Simulation summary

Pb2SeS [C2/m] was studied in optB86b-vdW (remark: doubtful: it includes the strain energy of another functional's geometry), where its E_form equals -0.6 eV atom⁻¹.
Within HSE06, NaRhF6 [R-3] is found to have a largest atomic spin magnetic moment of 1.363 μB.
Within PBEsol, Zr3Ti3Sn2P [P-62m] (lattice parameters set to Zr3Ti3Ge2P values) (remark: doubtful) is found to have a phonon-limited in-plane resistivity ρ_ab at 300 K of 81.30 uOhm cm, a c-axis electron-phonon resistivity at 300 K of 18.37 uOhm cm, an EPC constant λ of 0.141 and an electronic MFP λ_e (T = 300 K) of 10.11 nm.
Ta2Al3In [Fmmm] was studied in PBEsol, where its θ_D from elastic constants equals 269.4 K.
In3Al2N2As3 [R3m] was studied in MACE-MPA-0 (machine-learned potential), where its E_form equals -0.2 eV atom⁻¹.
Na2HgSiS4 [I-42m] (-4.5% uniaxial strain along [110]) was studied in PET-OMAD-S (machine-learned potential) (remark: without LO-TO splitting), where its maximum zone-center phonon frequency (no LO-TO splitting) equals 542 cm^-1.
CdZn3S4 [R3m] (at 3 GPa) was studied in mBJ, where its calculated E_g^dir equals 3.147 eV. In experiments on Cd0.25Zn0.75S (alloy, P63mc), the band gap is 3.2 eV (film, optical absorption).
Sc2TiO [Cmmm] (lattice parameters set to Sc2ZrO values) was studied in BLYP, where its calculated energy band gap equals 0.0 eV.
Within GFN1-xTB (tight binding), Ga3AlPAs3 [P3m1] (ε_biax = -1% in the (0001) plane) is found to have an E(ε) − E(0) of 1.883 meV atom⁻¹ and an average of the two in-plane principal stresses (tension taken as positive) of -1.394 GPa.
RuTe2 [Pa-3] (at 2 GPa) was studied in HSEsol, where its calculated energy band gap equals 0.7 eV. In experiments on RuTe2 (Pa-3) at ambient pressure, the band gap is 0.39 eV (single crystal, optical absorption).
Co3PtSi8 [Pm-3m] was studied in HSE06, where its calculated energy band gap equals 0.0 eV.
In4Al2As3Sb3 [P3m1] (lattice parameters set to In4Al2P3Sb3 values) was studied in MACE-MPA-0 (machine-learned potential), where its frequency of the lowest Γ-point optical mode (negative values denote imaginary frequencies) equals 22.23 cm^-1.